PBEsol gives CdHg3Te4 (P-43m) a maximum phonon frequency at Γ (simulation cell) of 154.6 1/cm and an energy of mixing ΔE_mix (reference states: HgTe and CdTe, both in space group F-43m) of 3.880 meV atom⁻¹.
PBE gives a rhombohedral TiMoNH(11-20) slab (R3m, #160) (film thickness 8.9 Å) an electron work function of 3.54 eV.
Measurements on bulk CaSi2 (3-layer polytype, R-3m) find a band gap of 0 eV (metallic, no gap). WC gives a 3R-CaSi2(11-20) slab (R-3m, #166) (film thickness 7.6 Å) a calculated band gap E_g of 0.00 eV.
LDA predicts that a neutral N-site vacancy (site 1 of 4) in trigonal Sn3N4 (tin nitride) (P31c, #159) (supercell size: 28 atoms) (remark: doubtful) has a net magnetic moment of the simulation cell (spin only) of 0.006 Bohr magnetons and a maximum local spin moment of 0.001 Bohr magnetons.
r²SCAN predicts that a S-on-P substitution in cubic In4N3P (P-43m, #215) (1 out of 4) has a lattice constant a of 5.226 Å, an average distance from the dopant site to its 4 nearest neighbors of 2.507 Å and a ΔV_atom/V_atom of 0.057 %.
MACE-MPA-0 (machine-learned potential) gives rhombohedral GeTiSn2O8 (R3m, #160) (remark: doubtful: the cell and its end members may not have kept one structure) an energy of mixing ΔE_mix (reference states: GeTi3O8 and GeSn3O8, both in space group R3m) of -23.39 meV atom⁻¹.
r²SCAN predicts that TaMoN2 (P-3m1) has a density of electronic states g(E) within roughly 0.4 eV on either side of the Fermi level of 0.406 states/eV per atom.
PBE gives a (100) film of MoPt (about 9 Å thick ({0001} on the underlying hexagonal axes), with Ni for the outermost Mo) a net magnetic moment μ of 0.04 Bohr magnetons per atom.